Calculated properties

crystal & space group & functional & average volume per atom [A^3/atom] & experiment \\
\hline
In$_4$AsP$_3$ & P$\bar{4}$3m, #215 & PET-MAD-S 1.6 (machine-learned potential) & 26.4 & - \\
calcite-type ScBO$_3$ & - & MACE-MPA-0 (machine-learned potential) & 10.3 & volume 9.93 Å³/atom (diffraction) \\
Sr$_2$CuO$_3$ & Immm, #71 & PET-OMat-S (machine-learned potential) & 14.9 & volume 14.54 Å³/atom (diffraction) \\
Pd$_3$PtGe$_2$Si$_2$ & Pm, #6 & PET-MAD-S 1.6 (machine-learned potential) & 15.6 & - \\
SnGe$_3$Se$_4$ & Pm$\bar{3}$m, #221 & r2SCAN & 23.6 & - \\
argutite (GeO$_2$) & - & LDA & 9.4 & volume 9.26 Å³/atom (diffraction) \\
Al$_5$GaNP$_2$As$_3$ & Cm, #8 & LDA & 19.2 & - \\
MnCo$_2$ & P$\bar{3}$m1, #164 & PET-OMat-S (machine-learned potential) & 10.2 & - \\
beta-Li$_3$Sb & - & MACE-MPA-0 (machine-learned potential) & 17.6 & volume 17.75 Å³/atom (diffraction) \\
Nb6Si2CN3 & Amm2 & PBE & 13.2 & - \\
θ-Al$_2$Cu & I4/mcm, #140 & LDA & 14.0 & volume 14.96 Å³/atom (diffraction) \\
Ti$_5$NiPd$_2$Si$_8$ & Pm, #6 & PBE & 14.7 & - \\
HfTiO$_4$ & C2, #5 & PBEsol & 12.6 & - \\
HfMoP & P$\bar{6}$2m, #189 & PET-MAD-S 1.6 (machine-learned potential) & 15.7 & - \\
Bi$_2$Sb$_2$As$_3$Br$_3$ & Cm, #8 & PBE+D3(BJ) & 28.2 & - \\
CsK$_3$ & Fm$\bar{3}$m, #225 & r2SCAN & 86.2 & - \\